AM05 predicts that Ca2SbI (space group P3m1) has an average volume per atom of 38.2 Å^3/atom. GFN1-xTB (tight binding) predicts that wurtzite boron phosphide (strained +6.75% in shear between [1-100] and [11-20]) (remark: doubtful) has an effective mass of electrons of 0.52 m₀. When unstrained BP (zincblende, F-43m) is measured, the electron mass is 0.67 m_e (300 K). AK13 gives orthorhombic lead monoxide (ε_[010] = +2%, uniaxial) a calculated smallest valence-to-conduction band gap at the same k-point of 3.254 eV. As measured, unstrained PbO (P4/nmm) has a smallest direct gap of 2.84 eV (300 K, optical absorption). BLYP predicts that Ni3PdPt4Pb4 (space group I4mm) (-3% equibiaxial strain in (100)) has a density of states N(E) averaged over approximately E_F ± 0.4 eV of 0.729 states/eV per atom.